Calculated properties

YbNiAl2 (space group Cmcm); r2SCAN meta-GGA; V/N: 17.6 Å³ per atom [expt.: volume 17.04 Å³/atom (293 K, diffraction)]
CoB (space group Pnma), O in an interstitial position; r2SCAN meta-GGA; O binding energy (one added atom): -2.97 eV; volume occupied by a single inserted O atom: 12.3 Å³; change in total magnetic moment of the cell on adding one O atom: 0.51 μ_B
BaLu2Te4 (space group Pnma); r2SCAN+rVV10; total magnetic moment per atom: 0.00 μB/atom
Hf3AlN (space group Cmcm), (130) surface; the study of a molecule's splitting in DFT (r2SCAN, on a path from the gas that only a learned potential relaxed) (remark: on (130)); dissociative adsorption barrier of gas-phase H2O (r2SCAN): 0.00 eV
MgBe2Te3 (space group Cmc21); r2SCANh; theoretical bandgap energy: 3.34 eV
low-temperature LaIr2Si2, (105)-oriented surface; r2SCAN meta-GGA; E_surf: 1.63 J/m2
AlSiSe3 (space group P-31m); HSE06 hybrid DFT; theoretical Eg^dir: 2.98 eV; theoretical Eg^SOC: 2.51 eV
BaPdZn (space group P63/mmc); DFT-LDA; bulk modulus B0: 56 GPa